formula, space group, case, functional, volume per atom [Å^3/atom], experimental value
Pt6ZnSb, "P4/mmm, tetragonal", biaxially strained by -1.2% in the (001) plane, r2SCAN, 16, -
ZrMnGe, "I4/mmm, tetragonal", -, SevenNet-l3i5 (machine-learned potential), 17, -
FeCo4Pd2Pt3, Pmm2, at 15 GPa, SevenNet-l3i5 (machine-learned potential), 13, -
SrO3, "P-42_1m, tetragonal", -, r2SCAN, 12, -
IrSn2, I4/mcm, -, r2SCAN, 20, IrSn2 (Fm-3m): volume 21.22 Å³/atom (diffraction)
TaRhAl5, "P4/mmm, tetragonal", -, HSE06, 16, -
Ba4Pd4Li3AgZn4, R3m, -, r2SCAN, 25, -
V10Cr, "C2/m, monoclinic", -, r2SCAN, 13, -
AgGe2Te3, C2/c, -, CHGNet 0.3.0 (machine-learned potential), 27, -
PdAgCuS4, "Imma, orthorhombic", at 3 GPa, PBEsol, 17, -
MgGeS2, "P4/mmm, tetragonal", -, M06-SX, 19, -
rock salt SnTe, -, uniaxially strained by -0.8% along [001], rVV10, 33, unstrained SnTe (Fm-3m): volume 31.55 Å³/atom (diffraction)
Ca2LuWO6, "C2/m, monoclinic", -, r2SCAN, 13, -
Nb4W2CoNi, R-3m, +1% biaxial strain in the (0001) plane, r2SCAN, 16, -
CuLi8, "I4/mmm, tetragonal", -, PBEsol, 17, -
SrMg2InGe, "I4mm, tetragonal", -, PBEsol, 25, -